Sn3H12GaN (space group R3m); PET-MAD-S 1.6+D3(BJ) (machine-learned potential) (remark: doubtful: the cell is unstable against strain in DFT); elastic stiffness coefficient c11: 9.76 GPa; elastic stiffness coefficient c12: 6.49 GPa; elastic stiffness coefficient c13: 3.81 GPa; elastic stiffness coefficient c33: 14.96 GPa; elastic stiffness coefficient c44: 2.83 GPa
Na3AlP2 (space group Ibam); r2SCAN+D3(BJ)-ATM; mean atomic volume: 21.7 Å^3/atom [measured: volume 22.63 Å³/atom (diffraction)]
Sc2In2Ga3N7 (space group R3m); PET-OMat-S (machine-learned potential); mean atomic volume: 11.2 Å^3/atom
PdAg (space group Pmmn), lattice fixed to that of AuAg; DFT-LDA; DOS within ~0.2 eV of EF: 0.633 states/eV per atom; mean carrier speed at the Fermi energy: 3.618 10⁵ m/s
RhCu2Al3 (space group P-3m1); BLYP; mean atomic volume: 13.9 Å^3/atom
chalcopyrite magnesium silicon nitride (space group I-42d), external pressure of 10 GPa; mBJ; computed minimum direct band gap: 5.396 eV [measured: MgSiN2 (Pna21): smallest direct gap 6.35 eV (film, optical transmittance)]
SrLa2Te2F4 (space group I4/mmm); BLYP; electron band mass: 0.68 m_0
NbGaBr6 (space group R-3); optB88-vdW; mean atomic volume: 30.9 Å^3/atom
LuInS2 (space group R3m); r2SCAN+rVV10+SOC; mean atomic volume: 24.1 Å^3/atom
ZrSiC2 (space group R3m); PBEsol0; computed band gap: 2.03 eV
ZnNiSb2 (space group P-3m1); vdW-DF-C09; mean atomic volume: 19.7 Å^3/atom
Ba5V4O15 (space group P-3m1); N12-SX; computed minimum direct band gap: 2.656 eV
ordered Ga0.2Al0.8N (space group Immm), +3% [010] uniaxial strain; PET-OMat-S (machine-learned potential); mean atomic volume: 8.8 Å^3/atom
RbNa2Sc3Te6 (space group Cm); DFT (PBEsol) (remark: without LO-TO splitting); top zone-centre optical mode: 246 cm-1
ordered K0.5Rb1.5PdH2 (space group Amm2), -0.8% [010] uniaxial strain; HSE06 hybrid DFT; computed minimum direct band gap: 1.905 eV; ΔE vs. the undeformed cell: 0.145 meV/atom; uniaxial stress (tension positive): -0.245 GPa
LaIr2B2N (space group I4/mmm); SCAN+rVV10; formation energy per atom: -1.11 eV atom⁻¹